First-principles data

Lu4BiP3 [I4/mmm] was studied in r2SCAN+rVV10, where its formation energy equals -1.5 eV atom⁻¹.
trizirconium tetranitride (Zr3N4) [C2/m] (non-spin-polarized) was studied in r2SCAN, where its formation energy equals -1.8 eV atom⁻¹.
Within r2SCAN, Ge15TcTe8Se8 [P1] is found to have a formation energy of 0.0 eV atom⁻¹.
Within r2SCAN, potassium tellurate(VI) (K2TeO4) [P2_1/c] is found to have a formation energy of -1.5 eV atom⁻¹.
When AlAs (F-43m) is measured, the formation enthalpy is -116.3 kJ/mol (298.15 K). zincblende aluminium arsenide was studied in r2SCAN+D4, where its formation energy equals -0.6 eV atom⁻¹.
Within r2SCAN, Y3NiAl3Ge2 [P-62m] is found to have a formation energy of -0.8 eV atom⁻¹.
Y2Ni5Si3 [Ibam] was studied in r2SCAN, where its formation energy equals -0.7 eV atom⁻¹.
TiPd2Cu [Pmmn] was studied in r2SCAN, where its formation energy equals -0.5 eV atom⁻¹.
Within r2SCAN, Ni32Si32B [R3] (non-spin-polarized) is found to have a formation energy of -0.3 eV atom⁻¹.
Experiment gives RuGa2 (Fddd) a formation enthalpy of -123 kJ/mol (powder, high-temperature direct synthesis calorimetry). RuGa2 [Fddd] was studied in r2SCAN, where its formation energy equals -0.4 eV atom⁻¹.
PrGa4 [Imma] was studied in r2SCAN, where its formation energy equals -0.5 eV atom⁻¹.
orthorhombic MgSiN2 [Pna21] was studied in r2SCAN+rVV10, where its formation energy equals -1.4 eV atom⁻¹.
Cd2ZnTe2Se [Imm2] was studied in r2SCAN+rVV10, where its formation energy equals -0.6 eV atom⁻¹.
In the lab, ThSiO4 (I41/amd) shows a formation enthalpy of -2117.5 kJ/mol (thorite, 298.15 K). α-thorium(IV) silicate was studied in HSE06, where its formation energy equals -3.5 eV atom⁻¹.
Bi3InSn2Se8 [C2/m] was studied in r2SCAN+rVV10, where its formation energy equals -0.5 eV atom⁻¹.
Within r2SCAN, spinel CuRh2Se4 is found to have a formation energy of -0.5 eV atom⁻¹.